compound	symmetry	system	experiment	theory	V/N [Å³ per atom]
Mg2LiInSe4	Cm	-	-	r2SCAN	26.3
Hg3ZnSe4	R3m	+2% biaxial strain in the (11-20) plane	-	MACE-MPA-0 (machine-learned potential)	29.8
MgCd2ZnO4	Imma	-	-	HSE06	11.3
HfZr2NbN4	Pmmm	-	-	BEEF-vdW	11.8
Hf2SnPtS8	P3m1	-	-	rVV10	22.1
CaPd3Ge	P4mm	-	-	vdW-DF3-opt1	18.3
SrTiO3	P21/m	-	SrTiO3 (Pm-3m): volume 11.91 Å³/atom (diffraction)	r2SCAN+D3(BJ)-ATM	16.2
In4AlN5	R3m	-	-	PET-OMAD-S (machine-learned potential)	14.5
PtGe2	Fm-3m	-	PtGe2 (Pnnm): volume 17.39 Å³/atom (diffraction)	MACE-MPA-0 (machine-learned potential)	18.6
Y3SbBi2	P-3m1	-	-	LDA	28.7
Pb2MgSnTe4	R3m	(11-20) in-plane biaxial strain of -2%	-	PBEsol	30.3
Cs3RbAu2P2	Pm	-	-	PBEsol	32.6
MoTaAlC	P63mc	-	-	PBEsol	13.6
LiTaF6	Fm-3m	-	-	LDA	14.1
K4AgCl5	R-3m	-	-	HSE06	29.4
KRhTe2	P-3m1	-	-	PET-MAD-S 1.6 (machine-learned potential)	28.0
BaIrRhP2	I-4m2	-	-	HSE06	19.6
Sr4SeTe3	Cmmm	-	-	r2SCAN	36.0
BeCd4Se5	R3m	-	-	r2SCAN+D4	26.2
Ga2PSb	P3m1	+1% uniaxial strain parallel to [1-100]	-	PET-OMat-S (machine-learned potential)	25.5
Sr7CaP4	R3m	-	-	r2SCAN+D3(BJ)	40.9
RbSnH	P21/m	-	-	HISS+SOC	30.7
Y2Rh3Ge	R-3m	-	-	optB88-vdW	17.9
In2GaAl2N5	I-4m2	-	-	SevenNet-l3i5 (machine-learned potential)	12.9
WIr	P4/mmm	-	WIr (Pmma): volume 14.78 Å³/atom (diffraction)	OFR2	14.8
NbPtAl2	P4/mmm	-	-	WC	15.4
Cs3KS2	P-4m2	-	-	vdW-DF	43.0
Sc2TeS	R3m	+2% biaxial strain in the (11-20) plane	-	LDA	20.1
VWNbRu	F-43m	-	-	PET-OMAD-S (machine-learned potential)	14.8
AlW2Mo5	I4/mmm	-	-	PBEsol	15.3
Cs2LiAlCl6	Fm-3m	-	-	r2SCAN	25.7
Ba3As5PN8O6	P1	-	-	HSE06	14.7